First-principles data

Crystal  Space group  Case  Method  Volume [Å³/atom]  observed
GePt4Si2SnSr2  P21/m  m/n superlattice, m = 2, n = 2  DFT (r2SCAN)  19.8  -
Ag2SSeTl2  P4mm  m/n superlattice, m = 1, n = 1  DFT-PBEsol  23.3  -
TaS2  R-3m  -  r2SCAN+D3(BJ)  19.6  TaS2 (Fmm2): volume = 35.06 Å³/atom (diffraction)
GaInO8V2  P-1  m/n superlattice, m = 2, n = 2  DFT-PBEsol  10.4  -
MgPb2Se4Sn  C2/m  -  DFT (r2SCAN)  26.7  -
AsBiRb2Sn2  P3m1  -  hybrid DFT (HSE06)  37.5  -
Al2CuRu  P4/mmm  m/n superlattice, m = 4, n = 4  PET-OMat-S (machine-learned potential)  13.4  -
tetragonal perovskite KNbO3  -  -  DFT (r2SCAN)  13.0  volume = 12.98 Å³/atom (diffraction)
AlNaTe2  P-3m1  -  DFT-PBEsol  26.5  -
FeNi4Pt  Amm2  -  EAM (force field)  11.3  -
GaRbS2  Ama2  -  DFT-PBEsol  31.4  GaRbS2 (C2/c): volume = 26.01 Å³/atom (293 K, diffraction)
NiW4  I4/m  -  EAM (force field)  15.3  -
HfInTi6  P-6m2  -  DFT (r2SCAN)  18.4  -
CuAuSn  I4/mmm  -  MACE-MPA-0 (machine-learned potential)  18.9  -
LiIrNiGa  F-43m  -  DFT-PBEsol  12.0  -
AlGaSSe2  Pmm2  2 + 2 superlattice  DFT-PBEsol  27.1  -